Computed values

PBEsol run on Ni₃CuAl₄ (R3̄m), -2% biaxial strain parallel to (0001) finished: DOS within ~0.2 eV of EF = 0.328 states/eV per atom, E(ε) − E(0) = 11.71 meV/atom, average of the two in-plane principal stresses (tension taken as positive) = -8.028 GPa
r²SCAN run on stibiocolumbite (SbNbO₄), +0.5% biaxial strain parallel to (001) finished: lattice parameter a = 5.594 Å, lattice constant b = 4.958 Å, cell length c = 11.89 Å, ρ_calc = 5.615 g cm⁻³, mean nearest-neighbor separation = 1.923 Å, minimum distance from Sb to its nearest neighbors = 2.019 Å; vs measured: SbNbO4 (Pna21): a = 5.557, b = 4.932, c = 11.795 Å (diffraction, on the paper's own axes); unstrained SbNbO4 (stibiocolumbite, Pna21): density 5.68 g/cm³ (calculated from unit cell, X-ray)
optB88-vdW run on CdLa₂P₂Te (P6̄m2) finished: electron band mass = 0.61 m_0
HSE06@PBE run on ordered In₂Te₂.₅S₀.₅ (Cm) finished: computed bandgap = 1.26 eV
PBE+D3(BJ) run on AuCuSn₂ (R3̄) finished: DOS within ~0.4 eV of EF = 0.320 states/eV per atom
PET-OMat-S (machine-learned potential) run on RhCo4Ni2 (R3m), +3% biaxial strain in the (0001) plane, other dimensions held finished: E(ε) − E(0) = 26.97 meV/atom, average of the two in-plane principal stresses (tension taken as positive) = 12.07 GPa
r²SCAN run on Cs₂Ni₂O₃ (P2₁/c) finished: net magnetic moment μ = 0.00 Bohr magnetons per atom
HSEsol run on SnO₂ (P4₂/nmc) finished: computed minimum direct band gap = 2.554 eV; vs measured: SnO2 (rutile, P42/mnm): band gap 3.59 eV